Calculated properties

crystal; space group; experimental value; theory; formation enthalpy [eV/atom]
half-Heusler TiNiPb; F4̄3m; -; DFT (r2SCAN); -0.30
hexagonal LuZnIn; P6̄2m; -; DFT (r2SCAN); -0.45
BaPt3B2; P6/mmm; -; DFT (r2SCAN); -0.43
CsCoAlF6; C2/m; -; r²SCAN+U; -3.27
tetragonal ScNiInAl₄; P4/mmm; -; DFT (r2SCAN); -0.44
HBO2; P212121; HBO2 (phase not stated): formation enthalpy = -794.25 kJ/mol (298.15 K); DFT (PBE); -1.85
hexagonal NaPt₂Al; P6₃/mmc; -; DFT (r2SCAN); -0.55
rock-salt lanthanum antimonide; -; formation enthalpy = -261.1 kJ/mol (300 K, direct-reaction isoperibol calorimetry); DFT (PBE); -1.28
tetragonal Re₆Al₃As; P4/nmm; -; DFT (r2SCAN); -0.21
tetragonal Dy₃ScS₄; P4/mmm; -; DFT (r2SCAN); -2.21
orthorhombic BaFeON; I2₁2₁2₁; -; r²SCAN+rVV10; -1.37
TaFeP; P-62m; -; DFT (r2SCAN); -0.65
orthorhombic BaAu₂P₄; C222; -; DFT (r2SCAN); -0.52
Pd2InGa; P21; -; DFT (r2SCAN); -0.58
CsBaAsP6; P21/m; -; r²SCAN+rVV10; -0.55
Li4Cr2ReO7; P1; -; r²SCAN+rVV10; -2.20
orthorhombic LuAuSe₂; Pnma; -; r²SCAN+rVV10; -1.25
orthorhombic Li₂BeGeO₄; C222₁; -; r²SCAN+rVV10; -2.39
PrRe2Si2; Imma; -; DFT (PBE); -0.52
orthorhombic NiSeCl; Pmmn; -; r²SCAN+rVV10; -0.62
CsRbMoO4; P63mc; -; DFT (PBE); -2.11
cubic Sc₂Ni₆B; Fm3̄m; -; DFT (PBE); -0.51
rhombohedral Ba₆Ni₂O₉; R3̄; -; r²SCAN+U; -2.34
trigonal Cs₂Se (caesium selenide); P3̄m1; -; r²SCAN+rVV10; -1.19
tetragonal KCdSb; P4/nmm; -; DFT (PBE); -0.41
orthorhombic Na₂AgHgF₇; Imma; -; DFT (r2SCAN); -1.97
monoclinic Ni₆MnO₈; Cm; -; r²SCAN+U; -1.31
rhombohedral Mg₂HgP₂; R3̄m; -; r²SCANh; -0.49
rhombohedral RbCN; R3m; RbCN (Fm-3m): formation enthalpy = -117 kJ/mol (298.15 K); DFT (PBEsol); -0.19
trigonal LaBiIrO₆; P3; -; DFT (r2SCAN); -1.74
MgCdAs4; F222; -; DFT (r2SCAN); -0.28
La5Fe2O12; C2; -; r²SCAN+U; -2.95